Calculated properties

r²SCAN run on Si (C2/m), (110) surface, 6.5 Å film, hydrogen-capped finished: ionisation energy = 5.4 eV
PBEsol run on ordered W0.5Mo0.5Ge0.5Si1.5 (Amm2, #38), (0 1 0)-oriented surface, 6.9 Å film finished: average nearest-neighbor distance ⟨d_NN⟩ = 2.544 angstrom, slab thickness d between the centres of the outermost atoms = 4.955 angstrom, minimum interatomic distance = 2.477 angstrom
PET-OMat-S (machine-learned potential) run on MgO (Fm-3m) finished: atomic volume = 10 Å^3/atom; vs expt.: volume 9.34 Å³/atom (diffraction)
PBE+D3(BJ) run on BiSb3Se2TeS3 (Cm, #8) finished: atomic volume = 26 Å^3/atom
PBEsol run on AlBN2 (P3m1, #156), (11-20)-oriented surface, 10.0 Å film finished: E_vac − E_CBM = 2.5 eV
PBE run on anatase-type ZrO2 (I41/amd), (110) surface, 4.2 Å film finished: E_surf = 1.7 J/m2; vs expt.: ZrO2 (monoclinic, P21/c): mean surface energy 3.4 J/m² (surface enthalpy, anhydrous surface, averaged over facets, calorimetry on nanoparticles)
MACE-MPA-0 (machine-learned potential) run on Ba2SrSi6 (C2/m) (remark: without LO-TO splitting) finished: highest Γ-point phonon frequency = 356 1/cm
PBE run on alpha-quartz GeO2 (P3121), F substituting for O, 1 in 18 (remark: doubtful: it includes the strain energy of another functional's geometry) finished: ΔE_sub = 1.0 eV
r²SCAN run on ordered Hf0.5Zr0.25Ti0.25Se2 (P-3m1, #164), bismuth-for-selenium substitution (BiSe) (site 3 of 4), 12.5% Bi finished: DOS within ~0.4 eV of E_F = 0.239 states/eV per atom
rev-vdW-DF2 run on nickel monogermanide, (001) slab, about 9 Å thick (remark: doubtful) finished: DOS within ~0.2 eV of E_F = 0.491 states/eV per atom
PET-OMat-S+D3(BJ) (machine-learned potential) run on calcium magnesium silicide (Pnma, #62), (0 1 0)-oriented surface, 4.4 Å film finished: E_surf = 1.1 J/m2
PBE+D3(BJ) run on ordered W0.5Mo0.5Se2 (Pm, #6) finished: a = 5.691 angstrom, b lattice parameter = 3.285 angstrom, c = 6.630 angstrom, calculated density = 8.327 g/cm³, average nearest-neighbor distance ⟨d_NN⟩ = 2.531 angstrom, β (conventional cell) = 106.6 degrees
PBE run on TaWMo (Fmm2, #42) finished: formation energy from the elements = -0.1 eV atom⁻¹
SevenNet-l3i5 (machine-learned potential) run on IrAl3 (R-3m, #166) finished: atomic volume = 15 Å^3/atom
r²SCAN run on CdHg2SeTe2 (P3m1, #156), (11-20)-oriented surface, 4.6 Å film finished: E_vac − E_CBM = 3.6 eV
PBE+D3(BJ) run on Zr3Se2S4 (P-1), sheet, 1 layer finished: energy of cleavage = 0.4 J/m2
PBEsol run on ordered Sr0.5Ca0.5Mg2 (P63mc, #186), (10-10)-oriented surface, 11.0 Å film finished: work function = 3.0 eV
PBE run on BaCuCoAs2 (I-4m2, #119), (1 0 0)-oriented surface, 4.1 Å film finished: DOS within ~0.2 eV of E_F = 0.672 states/eV per atom, electron spin polarization in an energy window around E_F = -13.47 %, maximum spin magnetic moment on a single atom = 0.114 μB
PBEsol run on Mg2ZnO3 (I4/mmm), (001) surface, 12.7 Å film finished: ionisation energy = 4.5 eV
PBE run on Ag4HfS4 (I-42m) finished: a = 6.119 angstrom, c = 11.37 angstrom
SevenNet-0 (machine-learned potential) run on LiLaSb2 (P4/nmm) finished: formation energy from the elements = -0.9 eV atom⁻¹
PET-MAD-S 1.6 (machine-learned potential) run on InAl2Sb3 (P3m1, #156) finished: atomic volume = 31 Å^3/atom
SevenNet-l3i5 (machine-learned potential) run on LaY2LuO6 (P3m1, #156), neutral lanthanum on the yttrium site (LaY) (4-fold site), 30-atom cell, from the pure elements finished: formation enthalpy = 0.3 eV
PBE run on BaLu2Zr (P-6m2, #187), (11-20)-oriented surface, 5.2 Å film finished: work function = 1.6 eV
r²SCAN run on HgSe, (110) film, about 9 Å thick, with S for the outermost Se finished: E_vac − E_CBM = 4.9 eV
PBE run on spinel zinc gallium oxide, neutral zinc monovacancy (VZn), 28-atom cell finished: total spin moment per cell = 1.996 μB, maximum spin magnetic moment on a single atom = 0.386 μB
PBE run on ZrMoP2 (P-6m2, #187), (11-20)-oriented surface, 8.2 Å film finished: work function = 3.7 eV
PBEsol run on MnPdGe (P-62m, #189) finished: net spin moment = 1.1 μB per atom; vs expt.: saturation moment per atom 1.167 μB (powder, 6 K, saturation magnetization)
HSE06@PBE run on Ga2AlAs3 (Imm2, #44), (1 0 0)-oriented surface, 4.0 Å film finished: E_vac − E_CBM = 3.4 eV
LDA run on TiVSi2 (Pmmm) finished: DOS within ~0.4 eV of E_F = 0.681 states/eV per atom
r²SCAN run on ordered Co2Hf0.5Zr0.5Si2 (Cmmm, #65) (remark: doubtful: it includes the strain energy of another functional's geometry) finished: formation energy from the elements = -0.7 eV atom⁻¹
HSE06+D3(BJ)-ATM run on LiLaTiO4 (P4/nmm, #129), (1 0 0)-oriented surface, 9.4 Å film finished: calculated direct band gap = 3.886 eV